Computed values

Calculations on intermetallic Sc16RhAl47 [I4/mmm] with r²SCAN yield a mean atomic volume of 17.0 Å3/atom.
With r²SCAN, we obtain for Cu5Sn2S7 [C2] a calculated energy band gap of 0.00 eV. When Cu5Sn2S7 (C2) is measured, the optical gap is 1.45 eV (film, direct, p-type, 5.3e20 cm-3 holes, Tauc plot).
Calculations on intermetallic LuCu4Al8 [I4/mmm] with r²SCAN yield a formation energy E_f of the most favorable swap defect between two different elements of 0.48 eV.
With r²SCAN, we obtain for the (01-12) surface plane of cesium bismuth fluoride CsBiF6 [R-3] a γ_surf of 0.13 J/m².
With r2SCAN+rVV10, we obtain for RhSn2 [Cmce] a mean atomic volume of 20.2 Å3/atom. Experiment gives RhSn2 (I4/mcm) a volume of 19.37 Å³/atom (diffraction).
Calculations on double perovskite YBa2SbO6 with HSE06 with spin-orbit coupling where it matters, at 300 K yield a conduction-band DOS effective mass from HSE06 of 0.40 m_e.
With r²SCAN, we obtain for the (001) surface plane of neodymium gold germanide NdAu2Ge2 [I4/mmm] a γ_surf of 0.71 J/m².
With r²SCAN, we obtain for the gadolinium telluride Gd2Te5 [Cmcm] a B0 of 40 GPa.
Calculations on chalcopyrite CdSiAs2 with G0W0 with spin-orbit coupling yield a calculated energy band gap of 1.53 eV. Measurements on CdSiAs2 (I-42d) find a band gap of 1.55 eV (chalcopyrite, 298 K, direct).
With r²SCAN, we obtain for the protactinium carbide PaC2 [I4/mmm] a D_calc of 10.59 g cm⁻³, a formation energy with respect to competing phases of 17 meV atom⁻¹, a cohesion energy of 7.54 eV/atom and a DOS at EF of 0.79 per eV per atom.
Calculations on intermetallic Mn5Fe [Cmmm] with r²SCAN yield a ΔEf of 0.05 eV/atom.
With r2SCAN+rVV10, we obtain for SnPbTeSe [R3m] a ΔEf of -0.46 eV/atom.
Calculations on Ga4GeAs2Se [I-42m] with DD-r2SCANH with spin-orbit coupling yield a calculated energy band gap of 1.27 eV.
With r2SCAN+rVV10, we obtain for the (10-1) surface plane of C6ON4 [P2_1/c] a γ_surf of 0.18 J/m².
Calculations on the scandium vanadium oxide ScVO4 [P2/c] with r²SCAN yield a shear modulus of 44 GPa and a tensile modulus of 121 GPa.
With r²SCAN, we obtain for the (010) surface plane of indium gallium phosphide InGa2P3 [Cc] an ionization potential of 5.41 eV.
With r²SCAN, we obtain for ordered Ge0.5Si0.5O2 [P3_121] a D_calc of 3.50 g cm⁻³, a formation energy with respect to competing phases of 41 meV atom⁻¹ and a cohesion energy of 5.70 eV/atom.
With r²SCAN, we obtain for Ta5AuS [F-43m] a B0 of 199 GPa.
With r2SCAN+rVV10, we obtain for the (112) surface plane of intermetallic La3Pt4Ga7 [C2/m] a γ_surf of 1.20 J/m².
Calculations on PbHg7Mg8Si16As32 [I-4] with r2SCANh yield a calculated energy band gap of 0.68 eV.
Calculations on ordered SrZr0.75Ti0.25O3 [P2_1] with HSE06 yield a calculated band gap with SOC of 4.65 eV, a D_calc of 5.37 g cm⁻³ and a formation energy with respect to competing phases of 11 meV atom⁻¹.
With r²SCAN, we obtain for the (112) surface of LuPdGa [Pnma] a WF of 3.95 eV.
With RPBE, we obtain for the (10-10) surface of C14 Laves phase TiFe2 [P63/mmc] a RPBE adsorption energy of O of -2.581 eV.
With the study of a defect (r2SCAN+rVV10, against HSE06's band edges), we obtain for Sn_Ge in MgAg2GeSe4 [I-4] a defect formation energy for a midgap Fermi level, minimized over the allowed atomic chemical potentials of 0.15 eV.
Calculations on intermetallic Sc6FeCu5 [Immm] with r²SCAN yield a maximum atomic magnetic moment μ_max of 1.62 μB, a μ0M of 0.00 T, an absolute spin polarisation at the Fermi level of 0.00 % and a lowest energy among non-FM spin configurations, referenced to FM of -13 meV per magnetic atom.
Calculations on EuCd [Pm-3m] with r²SCAN yield a magnetization M of 0.00 μ_B/atom.
With the study of adsorption in HSE06+D4 (starting from r2SCAN's structures), we obtain for the (001) surface plane of BiCuSbAs [P4/mmm] (remark: on one of two sides that nearly tie) a HSE06+D4 adsorption energy of hydrogen of 0.67 eV.
Calculations on CaGa2P2 [P63/mmc] with r2SCAN+rVV10 yield a D_calc of 3.87 g cm⁻³, a formation energy with respect to competing phases of -35 meV atom⁻¹ and a cohesion energy of 3.89 eV/atom. When CaGa2P2 (P63/mmc) is measured, the density is 3.853 g/cm³ (hexagonal, single crystal, 200 K, X-ray density).
With r²SCAN, we obtain for hexagonal MoP a magnetization M of 0.00 μ_B/atom.
Calculations on the (001) surface plane of intermetallic MgAu5Ga [P4/mmm] with r²SCAN yield a WF of 4.83 eV.
With r2SCAN+rVV10, we obtain for the (0001) surface plane of rubidium tin fluoride RbSnF3 [R-3] (remark: about 0.8 eV less on a face of like energy) an electron affinity (semilocal DFT) of 1.24 eV and an ionization energy (IE) calculated with a semilocal XC functional of 5.39 eV.
With r2SCAN+rVV10, we obtain for the calcium lead selenide CaPbSe2 [R-3m] a magnetization M of 0.00 μ_B/atom.